Q: What does DFT (PBEsol) give for monoclinic RbKCu4Cl4I2 [Pm, monoclinic] (+3% biaxial strain in the (100) plane)?
A: The energy relative to the unstrained cell is 2.119 meV/atom and the mean in-plane stress, positive in tension is 0.460 GPa.

Q: What does GAM give for rock salt gallium phosphide?
A: The bulk modulus is 72 GPa.
In the lab, GaP (zinc blende, F-43m) shows a bulk modulus of 87.5 GPa (single crystal, single-crystal XRD in diamond anvil cell).

Q: What does DFT-LDA give for monoclinic K2AgAuS2 [C2/m, monoclinic]?
A: The formation energy is -0.75 eV per atom.

Q: What does r2SCAN+D3(BJ) give for trigonal BiSb2Te3 [P-3m1, trigonal]?
A: The formation energy is -0.16 eV per atom.

Q: What does DFT (PBEsol) give for monoclinic Cu2HgZrS2Te2 [C2, monoclinic] (-2.25% uniaxial strain along [001])?
A: The calculated band gap is 0.30 eV.

Task: estimate the DFT-LDA result for trigonal SrIr2O6 [P-31m, trigonal].
Answer: magnetic moment 0.17 μB per atom

Task: estimate the DFT-LDA result for tetragonal CaVIrGe2 [I-4m2, tetragonal].
Answer: formation energy -0.54 eV per atom

Task: estimate the DFT (PBEsol) result for rhombohedral MgCr3VS8 [R3m, rhombohedral].
Answer: largest spin moment on one atom 2.656 μB

Task: estimate the DFT (PBEsol) result for rhombohedral Mn2PdNiSb2 [R3m, rhombohedral].
Answer: density of states within about 0.2 eV of the Fermi level 0.262 states/eV per atom, spin polarisation near the Fermi level 81.60 % and largest spin moment on one atom 3.762 μB

Q: What does DFT (PBEsol) give for ilmenite-type CuVO3 [R-3, rhombohedral] (+4.5% uniaxial strain along [0001])?
A: The energy relative to the unstrained cell is 8.708 meV/atom and the uniaxial stress, positive in tension is 6.802 GPa.

Q: What does SevenNet-l3i5 (machine-learned potential) give for rhombohedral LaRu2FeO6 [R3, rhombohedral] (-2.4% biaxial strain in the (0001) plane)?
A: The energy relative to the unstrained cell is 7.494 meV/atom and the mean in-plane stress, positive in tension is -4.181 GPa.

Task: estimate the GFN1-xTB (tight binding) result for tetragonal HfPd8 [I4/mmm, tetragonal].
Answer: volume 16.6 Å³ per atom